Calculated properties

Cd3SSeTe (Imm2) / PET-OMat-S (machine-learned potential) / atomic volume: 30.6 Å³/atom
PtAgSrSi₂ (I4̄m2) / r²SCAN+SOC / atomic volume: 19.1 Å³/atom
InAuTe₂ (P1), +1.6% isotropic strain within the (001) plane / HSE06 / atomic volume: 34.0 Å³/atom
ZnAu₂Al₃ (P4/mmm) / GGA-PBEsol / atomic volume: 16.1 Å³/atom
Al₂STe₂ (Imm2) / SCAN / atomic volume: 29.3 Å³/atom
CsGeF₃ (R3c) / SevenNet-0 (machine-learned potential) / atomic volume: 23.1 Å³/atom
LaYPd2O5 (Pm) / r²SCAN / atomic volume: 13.3 Å³/atom
BC8 silicon, -2% isotropic strain within the (001) plane / GAM / atomic volume: 17.4 Å³/atom [observed: unstrained Si (Ia-3): volume 18.26 Å³/atom (diffraction)]
platinum diantimonide (Pnnm) / GGA-PBEsol / atomic volume: 23.4 Å³/atom [observed: PtSb2 (Pa-3): volume 22.28 Å³/atom (diffraction)]
WMo₂TaN₂ (P4mm) / SevenNet-l3i5 (machine-learned potential) / atomic volume: 12.4 Å³/atom
Sn₂Ti (I4/mcm) / HSE06 / atomic volume: 22.5 Å³/atom
Sn3Ge4C (P3m1) / BEEF-vdW / atomic volume: 25.5 Å³/atom
Co₂NiSi₂ (P3m1) / OFR2 / atomic volume: 11.5 Å³/atom
Zn₃PbTeSe₂S (Pm) / MACE-MPA-0 (machine-learned potential) / atomic volume: 27.3 Å³/atom
BaTeS₂ (P4mm) / PET-OMAD-S (machine-learned potential) / atomic volume: 27.4 Å³/atom
PbSrBa (F4̄3m) / HSE06 / atomic volume: 47.6 Å³/atom
lanthanum zirconate (Fd3̄m) / MACE-MPA-0 (machine-learned potential) / atomic volume: 14.7 Å³/atom [observed: volume 14.35 Å³/atom (diffraction)]
ordered GaP₀.₇₅As₀.₂₅ (Amm2) / LDA / atomic volume: 20.3 Å³/atom
AgCuV₃ (Cmcm) / r²SCAN / atomic volume: 13.7 Å³/atom
Al₂PtRu₂Ti (Cmmm) / r²SCAN / atomic volume: 13.9 Å³/atom
Nb4Rh (I4/m) / HISS / atomic volume: 16.9 Å³/atom
Ga₃Cu₂La (P6/mmm), +1.6% isotropic strain within the (101̄0) plane / r²SCAN / atomic volume: 17.6 Å³/atom
CsRbTe (F-43m) / LDA / atomic volume: 50.3 Å³/atom
MgNi2Ga (P63/mmc) / r²SCAN / atomic volume: 13.8 Å³/atom